First-principles data

LaMn2Ge2 (I4/mmm, tetragonal), ε_biax = -4.5% in the (001) plane, all other strains zero / LDA / magnetic moment per atom: 0.62 μB/atom; vs observed: unstrained LaMn2Ge2 (I4/mmm): saturation moment per atom = 0.624 μB (single crystal, 10 K, SQUID magnetometry)
InScO3 (P63/mmc, hexagonal) / PBE / atomic volume: 13.2 Å³/atom
ordered Hg0.5Zn0.5Ga2S4 (C2, monoclinic) / PBE / ΔEf: -0.62 eV/atom
β-trisilicon tetranitride, -1% uniaxial deformation along [1-100] / PET-OMat-S (machine-learned potential) / strain energy Es: 1.077 meV per atom / σ_uniaxial (tensile > 0): -3.182 GPa